Computed values

Within r2SCAN+rVV10, manganese uranate (Imma, No. 74) is found to have a formation energy of -2.9 eV per atom.
Within DFT-PBE, Be5Al (F-43m) is found to have a D_calc of 2.15 g/cm³, a decomposition energy (negative if stable) of 98 meV per atom, a cohesive energy of 3.58 eV per atom and a DOS at the Fermi level of 0.21 per eV per atom.
maleevite (BaSi2B2O8) was studied in DFT-r2SCAN, where its atomic volume equals 12 Å³ per atom. Experimentally, BaSi2B2O8 (Pnma) has a volume of 11.57 Å³/atom (diffraction).
Within DFT-PBEsol, Rb2PoBr6 (Fm-3m) (compare: elements) is found to have a volume V from the PBE functional revised for solids (PBEsol) of 35.32 Å³ per atom and an energy of formation ΔE_f (GGA-PBEsol) of -1.102 eV per atom.
Within r2SCAN+rVV10, ZnBiCs4Cl3 (P3m1, No. 156) is found to have a net spin moment of 0.0 μB/atom.
Within r2SCANh, KAs3O4Cl2 (P1, No. 1) is found to have a theoretical electronic band gap of 4.7 eV.
Within r2SCAN+rVV10, Mn4CrS5 (I-4) is found to have an atomic volume of 21 Å³ per atom.
PtAl2I8 (C2/m) was studied in DFT-HSE06, where its theoretical lowest direct bandgap equals 2.75 eV.
Within the learned potential PET-MAD, at its own relaxed structure and not DFT's, Ta3W5HgTe (P4/nmm) is found to have a MLIP-relaxed volume of 19.01 Å³ per atom, an energy of formation from structural optimisation using only a machine-learning force field of -0.060 eV per atom and a MLIP E_hull (MLIP-relaxed structure) of 70 meV per atom.
Within DFT-PBE, KCaFe4As4 (P4/mmm) is found to have an atomic volume of 19 Å³ per atom.
Within r2SCAN+rVV10, LiNbN2 (P63/mmc) is found to have a D_calc of 5.05 g/cm³, a decomposition energy (negative if stable) of 59 meV per atom and a cohesive energy of 5.61 eV per atom.
Within r2SCAN+rVV10, HgB2O3 (P-1) is found to have a bulk modulus K of 41 GPa.
NbMgNa3O5 (P-1, No. 2) was studied in DFT-r2SCAN, where its formation energy equals -2.5 eV per atom.
Within DFT-PBE, TiTaNb (I4mm) is found to have a net spin moment of 0.0 μB/atom.
calcium magnesium silicide (Pnma, No. 62) was studied in r2SCAN+rVV10, where its formation energy equals -0.5 eV per atom.
Co5Cs7I21 (F-43m, No. 216) was studied in r2SCAN+rVV10, where its D_calc equals 4.83 g/cm³, its decomposition energy (negative if stable) equals 113 meV per atom and its cohesive energy equals 2.64 eV per atom.
Within DFT-HSE06, corundum-type In2O3 (R-3c) is found to have a net spin moment of 0.0 μB/atom.
SnPtRhMn (I-4m2, No. 119) was studied in DFT-r2SCAN, where its formation energy equals -0.6 eV per atom.
Within DFT-HSE06, TiTeI (C2/m, No. 12) is found to have a theoretical electronic band gap of 1.3 eV.
ordered Cs0.5Li0.5Au (Pmmn, No. 59) was studied in DFT-r2SCAN, where its electronic contribution to the dielectric constant from r2SCAN equals 7.17.
AuBaI3 (P4/nmm, No. 129) was studied in DFT-HSE06, where its net spin moment equals 0.0 μB/atom.
molybdenum mononitride (P6_3/mmc, No. 194) was studied in DFT-r2SCAN, where its D_calc equals 9.05 g/cm³, its cohesive energy equals 5.52 eV per atom and its DOS at the Fermi level equals 0.73 per eV per atom. In the lab, MoN (hexagonal) shows a density of 9.18 g/cm³ (theoretical (full) density).
Within r2SCAN+rVV10, behoite (beryllium hydroxide) is found to have a D_calc of 2.00 g/cm³, a decomposition energy (negative if stable) of -8 meV per atom and a cohesive energy of 4.71 eV per atom. In experiments on Be(OH)2 (P212121), the density is 1.91 g/cm³ and the cohesive energy is 517.98 kcal/mol (single crystal, atomization enthalpy at 298.15 K).
Within DFT-r2SCAN, β-cobalt aluminide is found to have a bulk modulus K of 181 GPa. When it is measured, the bulk modulus is 162 GPa.
Within DFT-r2SCAN, Ba2RuZn3As4 (C2/m) is found to have a site magnetic moment (max.) of 0.87 μB, a saturation magnetization of 0.00 T, a magnitude of the spin polarisation P at the Fermi energy of 0.0 % and an energy of the lowest non-ferromagnetic order relative to the ferromagnetic state of -9 meV per magnetic atom.
MoTe2 (P-6m2) was studied in r2SCAN+D4, where its D_calc equals 6.82 g/cm³ and its decomposition energy (negative if stable) equals 29 meV per atom. Measurements on MoTe2 (P63/mmc) find a density of 7.7 g/cm³.
Within PET-MAD, by classical dynamics at 300 K, Be2Pt3La (P6/mmm, No. 191) (temperature: 1200) is found to have a linear thermal expansivity at 300 K by molecular dynamics using a universal machine-learned force field of 11.0 ×10⁻⁶ K⁻¹.
Within DFT-r2SCAN, Pr2Fe3Co6Si9 (Cmmm) (remark: 4f moments left out; the magnetic order is undecided) is found to have a net spin moment of 0.4 μB/atom.
Mg4P2Te (Fd-3m, No. 227) was studied in DFT-r2SCAN, where its D_calc equals 2.75 g/cm³, its decomposition energy (negative if stable) equals 11 meV per atom and its cohesive energy equals 3.15 eV per atom.
Within DFT-r2SCAN, ZrCsF5 (P4/mmm, No. 123) is found to have a D_calc of 3.46 g/cm³ and a cohesive energy of 5.32 eV per atom.
Within DFT-PBE, TbB2C (Pbam, No. 55) (remark: 4f moments left out) is found to have a net spin moment of 0.0 μB/atom.
CdTl2O4 (Fd-3m, No. 227) was studied in DFT-r2SCAN (remark: the crystal is unstable), where its reaction energy for O2 evolution equals 1.75 eV per molecule.